DFT results

At the MACE-MPA-0+D3(BJ) (machine-learned potential) level, Ta2Mo2O11 (R-3m) (at p = 8 GPa) shows a V/N of 13.3 Å³/atom. At the PET-OMat-S (machine-learned potential) level, AuCu7In4 (P-3m1) shows a V/N of 15.8 Å³/atom. At the PBE+D3(BJ) level, SnMoSe4 (P-3m1) shows a V/N of 22.1 Å³/atom. At the MACE-MPA-0 (machine-learned potential) level, Sr2ZrTiO6 (P4/mcc) shows a V/N of 13.3 Å³/atom. At the PBE+U level, CsMnSnF7 (Cmcm) shows a V/N of 16.2 Å³/atom. At the CHGNet 0.3.0 (machine-learned potential) level, WTi3CN3 (P3m1) shows a V/N of 10.1 Å³/atom. At the MACE-MPA-0+D3(BJ) (machine-learned potential) level, sodium sulphate-V (under biaxial strain of -1.5% in the (001) plane) shows a V/N of 12.4 Å³/atom. In experiments on unstrained Na2SO4 (Fddd), the volume is 12.67 Å³/atom (diffraction). At the DFT-LDA level, MnCu3 (Pm-3m) (remark: not the ground state) shows a V/N of 11.4 Å³/atom. According to PET-MAD-S 1.6 (machine-learned potential), NaMoO3 (R-3c) (starting from the R3c structure) has a V/N of 11.4 Å³/atom. At the DFT (PBE) level, InGa2N3 (I-4m2) shows a V/N of 13.3 Å³/atom. At the r2SCAN+D3(BJ) level, KNaTa2S6 (P4/mmm) shows a V/N of 22.2 Å³/atom. According to DFT (PBEsol), PdPtTe2 (P-3m1) has a V/N of 21.2 Å³/atom. According to MACE-MPA-0 (machine-learned potential), palladium dioxide (Fm-3m) has a V/N of 10.5 Å³/atom. According to DFT (PBEsol), Pb2SSe (C2/m) (under biaxial strain of +1% in the (001) plane) has a V/N of 27.4 Å³/atom. At the GFN1-xTB (tight binding) level, GeSi4 (R-3m) (under biaxial strain of -0.5% in the (0001) plane) shows a V/N of 22.3 Å³/atom. At the DFT (PBEsol) level, K3TaNb2O9 (Cm) shows a V/N of 12.8 Å³/atom.